Simulation summary

Q: What does MACE-MPA-0 (machine-learned potential) give for orthorhombic InLa2Te (Imma)?
A: The shear modulus (VRH average) is 15.20 GPa, the Hill-averaged Young's modulus is 40.46 GPa, the largest normal-mode wavenumber at the simulation cell's Brillouin-zone center is 118.5 1/cm, the ΔE vs. R-3m order is 8.752 meV atom⁻¹, the Poisson's ratio (Voigt–Reuss–Hill average) is 0.331 and the vL (polycrystal) is 3.128 km s⁻¹.

Task: estimate the DFT-r2SCAN result for CaNiBr6 (R-3).
Answer: shear modulus (VRH average) 11.03 GPa, Hill-averaged Young's modulus 29.16 GPa, c11 39.52 GPa, c12 14.94 GPa and c13 23.01 GPa

Task: estimate the LAK result for monoclinic CrBiCl6 (C2) (using the BiCrBr6 cell parameters).
Answer: total magnetic moment per atom 0.4 μB per atom

Task: estimate the r2SCAN+rVV10 result for monoclinic C10H8N2S2 (P21/c) (under 1.5 GPa).
Answer: electron effective mass m* 1.25 m_e

Q: What does vdW-DF give for monoclinic AlB2N3 (C2/m) (under 0.5 GPa)?
A: The V/N is 11 Å³ per atom.

Task: estimate the DFT-PBEsol result for Cd2WNbN4 (P-6m2) (at 2.5 GPa).
Answer: DOS within ~0.2 eV of EF 0.346 states/eV per atom

Q: What does rev-vdW-DF2 give for Mg2ScTiIr2Zn2 (P-4m2)?
A: The ΔHf is -0.5 eV per atom.

Q: What does WC give for monoclinic Ga3Al5P4As4 (Cm)?
A: The theoretical lowest direct band-gap energy E_dir is 0.389 eV.

Task: estimate the DFT-r2SCAN result for Hg4SnSe2Te3 (Imm2).
Answer: ΔHf -0.1 eV per atom

Q: What does HISS give for CoPdAu2In (P3m1) (-1% uniaxial strain along [0001])?
A: The V/N is 18 Å³ per atom.

Q: What does DFT-r2SCAN give for monoclinic MoZn2O4 (C2/c) (ε_[010] = +2.4%, uniaxial)?
A: The V/N is 13 Å³ per atom.

Task: estimate the DFT-PBEsol result for monoclinic Ru2FeCrTa2 (C2/m).
Answer: theoretical electronic band gap 0.0 eV

Q: What does DFT-HSE06 give for NiTa2O6 (Cmmm) (remark: not the ground state)?
A: The total magnetic moment per atom is 0.2 μB per atom.

Task: estimate the PBE0 result for monoclinic Hg4Mg4TeSSe6 (Cm).
Answer: theoretical electronic band gap 1.4 eV

Q: What does rSCAN give for tetragonal Cu2SrO2 (I41/amd) ((100) in-plane biaxial strain of +2%, no out-of-plane cell relaxation)?
A: The theoretical electronic band gap is 2.0 eV.
In experiments on unstrained Cu2SrO2 (I41/amd), the band gap is 3.3 eV.

Task: estimate the DFT-PBEsol result for CaFe4Sb12 (Im-3) (no spin).
Answer: a 9.057 Å, density ρ 7.709 g/cm³ and avg. NN distance rNN 2.565 Å
As measured, CaFe4Sb12 (filled skutterudite, Im-3) has a = 9.162 Å.

Task: estimate the DFT-HSE06 result for rhombohedral Sn5S2Se2Te (R3m) (using the Pb5S2Se2Te cell parameters).
Answer: theoretical electronic band gap 0.5 eV

Task: estimate the r2SCAN+SOC result for trigonal Sc3C2 (P-3m1).
Answer: ΔHf -0.7 eV per atom

Task: estimate the DFT-r2SCAN result for trigonal Al4In2PSb5 (P3m1).
Answer: median optical transition energy 3.761 eV

Q: What does rigid-ion Morse (force field) give for BaAl2O4 (P6322) (-1.2% uniaxial strain along [0001])?
A: The E(ε) − E(0) is 1.129 meV atom⁻¹ and the uniaxial tensile stress (negative in compression) is -2.033 GPa.

Q: What does DFT-r2SCAN give for trigonal PtBaTeO6 (P312) (remark: doubtful)?
A: The hole effective mass (harmonic mean over directions) is 4.245 m_e.

Q: What does DFT-HSE06 give for hexagonal FeV3Sc2 (P63/mmc)?
A: The V/N is 16 Å³ per atom.

Task: estimate the DFT-PBEsol result for Mn3Sn (P63/mmc).
Answer: V/N 13 Å³ per atom

Task: estimate the DFT-r2SCAN result for Rb3NaS2 (P-4m2) (on the lattice of Cs3NaS2).
Answer: avg. NN distance rNN 3.395 Å and mean first-shell distance ⟨R⟩ for the Rb site 3.690 Å